Formula, Space group, Case, Theory, Remark, Result, experiment
ordered Ba0.5Sr0.5, Fd-3m, -, r2SCAN+SOC, -, density of states within about 0.2 eV of the Fermi level 1.527 states/eV per atom; mean Fermi velocity 2.367 10⁵ m/s, -
ordered Ga0.5Al0.5As0.5Sb0.5, R3m, -3% equibiaxial strain in (0001), HSE06 hybrid DFT, -, calculated smallest direct gap 0.342 eV, -
Mg5HgO6, P2/m, -, r2SCAN meta-GGA, -, lowest optical phonon at the zone centre (negative if imaginary) 86.22 cm⁻¹; mean lattice thermal conductivity at 300 K 4.731 W/(m K); mean lattice thermal conductivity at 300 K with a single isotope of each element 4.796 W/(m K), -
Bi2Pd, Fm-3m, -, DFT (PBEsol), -, bulk modulus 87 GPa, -
Hf2TaMoS4Se4, C2/m, -, r2SCAN+D3(BJ), not the ground state; without LO-TO splitting, highest zone-center phonon frequency 335 cm-1, -
Mg3HgO4, C2/m, -, mBJ, -, hole mass (harmonic mean over directions) 1.380 m_e, -
Ca2AlSi3, Imm2, -, optB88-vdW, -, formation energy -0.4 eV/atom, -
NaInTiF6, P312, -, r2SCAN+SOC, -, hole mass (harmonic mean over directions) 1.615 m_e, -
HfNbAsP, P-6m2, -, HSE06 hybrid DFT, -, calculated band gap 0.0 eV, -
D1a WNi4, -, "ε = +2.4% along [110], all other strain components zero", PET-OMAD-S (machine-learned potential), -, lowest optical phonon at the zone centre (negative if imaginary) 165.3 cm⁻¹, -
Ag2Na3H5, C2/m, -, HSE06 hybrid DFT, -, lowest optical phonon at the zone centre (negative if imaginary) -475.3 cm⁻¹, -
Au2AgIn, I-4m2, -, DFT (PBEsol), -, density of states within about 0.2 eV of the Fermi level 0.292 states/eV per atom; mean Fermi velocity 10.90 10⁵ m/s; shear modulus (Hill average) 26.54 GPa; Young's modulus (Hill average) 74.47 GPa; elastic constant C11 151.2 GPa; elastic constant C12 129.2 GPa, -
PbFe2I6, C2/m, -, PBEsol+SOC, -, "largest spin moment on one atom 3.379 μB; largest orbital moment on one atom, in size 0.166 μB", -
Ti3GaB, Pm-3m, -, HSE06 hybrid DFT, -, formation energy -0.5 eV/atom, -
ordered Rb0.5Na0.5MgAs, P4mm, with the lattice vectors of KNaMg2As2, r2SCAN+D4, -, static dielectric constant 13, -
HfPtSSe3, P3m1, -, rVV10, without LO-TO splitting, highest zone-center phonon frequency 285 cm-1, -
AgZn2GaSe4, I-42m, -2.4% uniaxial strain parallel to [110], DFT (PBEsol), without LO-TO splitting, highest zone-center phonon frequency 251 cm-1, -
Hg2Cd3S4Se, R3m, +3% biaxial strain in the (0001) plane, r2SCAN meta-GGA, without LO-TO splitting, highest zone-center phonon frequency 279 cm-1, -
Ca6SnPbNF, F-43m, -, mBEEF, -, mean electron effective mass 0.10 m_e, -
Rb2NaAgTiSe4, C222, 8 GPa, r2SCAN50, -, calculated band gap 4.1 eV, -
2H-tungsten disulfide, P63/mmc, "ε = +3% along [11-20], all other strain components zero", HSE06+D3(BJ), -, calculated smallest direct gap 2.043 eV, "unstrained WS2 (P63/mmc): smallest direct gap = 2.0 eV (300 K, A exciton transition energy, exciton binding not added)"
LiGaO2, I41/amd, -, r2SCAN meta-GGA, -, density 5.209 g/cm³; mean distance to the nearest neighbour 1.971 Å; lattice constant a 4.034 Å; lattice constant c 8.514 Å; mean distance from the Ga site to its 6 nearest neighbours 2.001 Å, "LiGaO2 (orthorhombic, class 2mm, Pna21): density = 4.19 g/cm³"
FeSb2, I4/mcm, -, TM, -, volume 19 Å³/atom, FeSb2 (Pnnm): volume = 20.32 Å³/atom (diffraction)
zeta′-Au5Sn, -, -, LDA (VWN), -, density of states within about 0.2 eV of the Fermi level 0.286 states/eV per atom, -
CaRhNiPb2, I-4m2, -, SOGGA, -, volume 22 Å³/atom, -
A15 vanadium-gallium, -, -, GW (G0W0 from PBEsol), -, calculated band gap 0.0 eV, "band gap = 0 eV (β, Cr3Si type, a metal, no gap)"
In5PSb4, R3m, -, PET-OMAD-S (machine-learned potential), -, bulk modulus 44 GPa, -
fct CoPt, -, "ε = +2.4% along [110], all other strain components zero", BEEF-vdW, -, "density of states within about 0.2 eV of the Fermi level 1.189 states/eV per atom; mean Fermi velocity 3.527 10⁵ m/s; spin polarisation near the Fermi level -68.01 %; largest spin moment on one atom 1.970 μB; energy relative to the unstrained cell 6.769 meV/atom; uniaxial stress, positive in tension 6.472 GPa", "CoPt (P4/mmm): ordered moment = 1.7 μB (for Co, on a powder)"
Cd5ZnSe4Te2, Cm, -, PET-MAD-S 1.6+D3(BJ) (machine-learned potential), -, bulk modulus 47 GPa, -
Ti2Nb2N3, I4/mmm, -, HSE06 hybrid DFT, -, density of states within about 0.2 eV of the Fermi level 0.369 states/eV per atom; shear modulus (Hill average) 165.2 GPa; Young's modulus (Hill average) 415.1 GPa; elastic constant C11 548.6 GPa; elastic constant C12 143.0 GPa; elastic constant C13 151.1 GPa, -
tetragonal copper(I) tetraiodomercurate(II), -, -3% uniaxial strain parallel to [001], HSE06 hybrid DFT, -, calculated band gap 2.0 eV, "Cu2HgI4 (I-42m): band gap = 1.96 eV (film, optical measurement)"
WAu6Sn, P4/mmm, -, DFT (PBEsol), -, formation energy 0.3 eV/atom, -